revPBE run on palladium iodate [Pbca] (remark: it relaxed far from the starting structure) finished: heat of formation = -0.13 eV per atom
rVV10 run on coloradoite (mercury telluride) finished: heat of formation = -0.06 eV per atom; vs experiment: formation enthalpy = -33.9 kJ/mol (298 K)
r2SCAN run on spinel cadmium ferrite finished: heat of formation = -1.51 eV per atom; vs experiment: formation enthalpy = -1069.8 kJ/mol, or -1.584 eV/atom
PBE run on alpha-dysprosium(III) sulfide finished: heat of formation = -2.08 eV per atom
HSE06+D3 run on lacunar spinel GaMo4S8 [F-43m] finished: heat of formation = -0.92 eV per atom
PBE run on infinite-layer LaNiO2 finished: heat of formation = -2.15 eV per atom
PBEsol run on rhombohedral vanadium sesquioxide finished: heat of formation = -2.37 eV per atom; vs experiment: formation enthalpy = -1226.7 kJ/mol
PBE+D3 run on Fe2MnGa [Fm-3m] finished: heat of formation = -0.13 eV per atom
MS2 run on Ag8SnSe6 [Pmn21] (remark: it relaxed far from the starting structure) finished: heat of formation = -0.09 eV per atom; vs experiment: formation enthalpy = -320 kJ/mol (from the EMF of concentration cells)
r2SCAN+rVV10 run on zirconium tin carbide MAX phase [P6_3/mmc] finished: heat of formation = -0.92 eV per atom
HSE06, corrected for spin-orbit coupling run on monoclinic thallium gallium diselenide finished: heat of formation = -0.64 eV per atom
r2SCAN0 run on CeNi2Al3 [P6/mmm] finished: heat of formation = -0.63 eV per atom
r2SCANh run on sanmartinite (zinc tungstate) finished: heat of formation = -2.13 eV per atom; vs experiment: formation enthalpy = -1235 kJ/mol, or -2.134 eV/atom (298 K)
B3LYP run on LaTi2Al20 [Fd-3m] finished: heat of formation = -0.31 eV per atom
rVV10 run on α-strontium metatantalate finished: heat of formation = -3.23 eV per atom
HSE06, corrected for spin-orbit coupling run on L12 Pd3Sn finished: heat of formation = -0.64 eV per atom
rVV10 run on Ce3Pd3Bi4 [I-43d] finished: heat of formation = -0.76 eV per atom
MACE-MPA-0 (a learned potential that was trained on PBE), at its own relaxed structure and not DFT's run on rock-salt potassium fluoride finished: heat of formation = -2.71 eV per atom; vs experiment: formation enthalpy = -568.6 kJ/mol, or -2.947 eV/atom (298 K)
HSE06+D3 run on portlandite calcium hydroxide finished: heat of formation = -2.01 eV per atom; vs experiment: formation enthalpy = -986.09 kJ/mol (single crystal, 298.15 K, solution calorimetry)
HSE06 run on Tl2TeBr6 [P4/mnc] finished: heat of formation = -0.65 eV per atom
HSE06 run on B1 samarium monotelluride, 4f states included as valence states finished: heat of formation = -1.97 eV per atom
SCAN run on spinel Er2CdS4 finished: heat of formation = -1.93 eV per atom
r2SCAN+D3 run on Td-tungsten ditelluride finished: heat of formation = -0.11 eV per atom; vs experiment: formation enthalpy = -38 kJ/mol, or -0.131 eV/atom (single crystal, 298.15 K, fluorine combustion calorimetry)
OFR2 run on L12 LuPt3 [Pm-3m] finished: heat of formation = -1.07 eV per atom
HSEsol run on lanthanum rhodate [Pnma] finished: heat of formation = -2.39 eV per atom
optB86b-vdW run on Ba5Nb4O15 [P-3m1] finished: heat of formation = -3.16 eV per atom
r2SCAN+D3 run on trinickel tetrasulfide [Fd-3m] (remark: D3 may have made this false) finished: heat of formation = -0.51 eV per atom; vs experiment: formation enthalpy = -301.1 kJ/mol, or -0.4458 eV/atom (298.15 K, assessed value in thermochemical tables)
r2SCANh run on Rb4Ge(P2S6)2 [C2/c] finished: heat of formation = -0.82 eV per atom
B3LYP run on chalcopyrite AgGaSe2 [I-42d] finished: heat of formation = -0.60 eV per atom; vs experiment: formation enthalpy = -239.4 kJ/mol, or -0.6203 eV/atom (298 K, EMF)
PBEsol run on c-zirconium(IV) nitride [I-43d] finished: heat of formation = -1.68 eV per atom
revTPSS run on BiCdO2Cl [P2_1/m] finished: heat of formation = -1.22 eV per atom
MS2 run on B2 IrAl [Pm-3m] finished: heat of formation = -0.94 eV per atom; vs experiment: formation enthalpy = -185.5 kJ/mol (powder, direct synthesis calorimetry)